Calculated properties

compound	space group	system	functional	theoretical band gap Eg [eV]	observed
Pd8CuAu	Cmmm	-	HSE06	0.00	-
Si₅CGe₄	I4̄m2	at 12 GPa	r²SCAN+SOC	0.00	-
Ti₂ZnAl₃	Cmmm	-	HSE06	0.00	-
BeTe	P42/mnm	+2% uniaxial strain along [110], other dimensions held	HSE06	2.67	unstrained BeTe (zincblende, F-43m): band gap 2.7 eV
Na₂PbHgCl₆	R3	-1.5% uniaxial strain along [1-100]	HSEsol+SOC	3.14	-
ordered ZrZnGa₀.₅Al₀.₅	P6̄m2	-	HSEsol	0.00	-
InAl4N2P3	R3m	-	HSEsol	0.54	-
ordered Cs₀.₅K₁.₅AuSb	Pm	-	HSE06	1.24	-
CdZn₂S₂Se	I4̄m2	at 3 GPa	r²SCAN+D3(BJ)	1.95	-
CoAl (cobalt aluminide)	P4/mmm	-	LDA	0.00	CoAl (Pm-3m): band gap 0 eV (metallic, no gap)
MnBeZn₂O₄	I4̄2m	-	CAM-B3LYP	5.49	-
MoGeSi	C2/c	-	GGA-PBEsol	0.00	-